First-principles data

periclase (MgO), (001) face, 12.6 Å thin film | r2SCAN | theoretical bandgap energy 4.3 eV; vs lab value: bulk MgO (Fm-3m): band gap = 7.8 eV (direct)
InGaAs2 (P3m1) | PBE (remark: doubtful: the cell and its end members may not have kept one structure) | E_mix (ref. InAs and GaAs, both P63mc) 28.73 meV atom⁻¹
GaAlInP3 (P3m1), (11-20) surface, 5.9 Å film | PBE | electron affinity (EA) 4.9 eV
CdSnTe2 (R-3m) | LDA | DOS within ~0.2 eV of EF 0.281 states/eV per atom | average electron speed at the Fermi level 5.994 10⁵ m/s
ZrSSe (P3m1), two-dimensional crystal, 5 layers thick | LDA (remark: doubtful) | electron affinity (EA) 5.7 eV
SnSiO4(001) (P-421m), 11.9 Å thin film | PBE+D3 | vacuum work function 5.1 eV
ThCr2Si2-type BaRu2As2 | r2SCAN | DOS within ~0.2 eV of EF 0.348 states/eV per atom
Hf3Co2Si3 (Cmcm) | r2SCAN | DOS within ~0.4 eV of EF 0.664 states/eV per atom
HfGeSn4N8 (Pm) | SCAN | atomic volume 16 A^3/atom
CdZnO2 (R3m), (11-20) surface, 6.9 Å film | PBE | electron affinity (EA) 4.8 eV
rhombohedral BaTiO3 (R3m) | PBE | theoretical bandgap energy 2.2 eV; vs lab value: BaTiO3 (P4mm): band gap = 3.2 eV
AgAlTe2 (I-42d) | WC | incompressibility 53 GPa